PET-OMAD-S (machine-learned potential) gives ordered Sc0.8In0.2N (I4/mmm, tetragonal) a formation energy per atom of -1.62 eV/atom.

MACE-MPA-0 (machine-learned potential) gives zirconium germanate (ZrGeO4) (P4/mmm, tetragonal) a formation energy per atom of -2.27 eV/atom.

LDA gives YScAlN3 (I4mm, tetragonal) a formation energy per atom of -1.83 eV/atom.

LDA gives ordered Hf0.5Ti0.5O2 (I-4m2, tetragonal) (remark: doubtful: it includes the strain energy of another functional's geometry) a formation energy per atom of -3.57 eV/atom. In the lab, Hf0.5Ti0.5O2 (orthorhombic alpha-PbO2 type, disordered, Pbcn) shows a formation enthalpy of -3.513 eV/atom (powder, 298 K, oxide-melt solution calorimetry with tabulated oxide enthalpies).

r2SCAN predicts that TaNbO5 (P1) (P1 order with 67% unlike pairs) (remark: doubtful: it includes the strain energy of another functional's geometry) has a formation energy per atom of -2.92 eV/atom.

vdW-DF gives VTaCSi (R3m, rhombohedral) (remark: doubtful: it includes the strain energy of another functional's geometry) a formation energy per atom of -0.36 eV/atom.

LDA gives rock salt tin selenide a formation energy per atom of -0.48 eV/atom. Experimentally, SnSe (Pnma) has a formation enthalpy of -88.7 kJ/mol (298.15 K).

PBE predicts that VMn2Si12 (C2/c, monoclinic) has a formation energy per atom of -0.02 eV/atom.

PBE gives Al2TaNbO8 (Imm2, orthorhombic) (remark: doubtful: it includes the strain energy of another functional's geometry) a formation energy per atom of -2.84 eV/atom.

PBEsol predicts that ordered HfSi1.5Ge2.5 (I-4m2, tetragonal) has a formation energy per atom of 0.33 eV/atom.

revPBE+D3(BJ) gives ordered CdTe0.75Se0.25 (P-43m, cubic) a formation energy per atom of -0.34 eV/atom.

PBEsol predicts that ordered PbTe0.5S0.5 (Cm, monoclinic) has a formation energy per atom of -0.42 eV/atom.

LDA gives MoReSe4 (P-6m2, hexagonal) (remark: doubtful: it includes the strain energy of another functional's geometry) a formation energy per atom of -0.42 eV/atom.

PBEsol gives TiGe2O6 (C2, monoclinic) a formation energy per atom of -2.15 eV/atom.

revPBE predicts that Ba2ZrSnO6 (Fm-3m, cubic) (remark: doubtful: it includes the strain energy of another functional's geometry) has a formation energy per atom of -2.53 eV/atom.

WC gives PtNi2CuAl2 (P4mm) (remark: doubtful: it includes the strain energy of another functional's geometry) a formation energy per atom of -0.44 eV/atom.

MACE-MPA-0 (machine-learned potential) gives FeGeSi (Fmmm, orthorhombic) a formation energy per atom of -0.11 eV/atom.

WC gives Sn2SiC (Cm, monoclinic) (remark: doubtful: it includes the strain energy of another functional's geometry) a formation energy per atom of 0.54 eV/atom.

PBE gives Pb2ZrTiO6 (P4/mmm) a formation energy per atom of -2.37 eV/atom.

PBE predicts that TaCo2Ag (P4/mmm, tetragonal) has a formation energy per atom of 0.09 eV/atom.

r2SCAN gives TaNb5N6 (Cm, monoclinic) a formation energy per atom of -1.34 eV/atom.

PBE gives LaTi2BiO6 (Cm, monoclinic) (remark: doubtful: it includes the strain energy of another functional's geometry) a formation energy per atom of -2.68 eV/atom.

PET-MAD-S 1.6 (machine-learned potential) predicts that ordered NbAs0.125P0.875 (C2, monoclinic) has a formation energy per atom of -1.07 eV/atom.

PBE gives Ta4GaTe4Se4 (F-43m, cubic) a formation energy per atom of -0.58 eV/atom.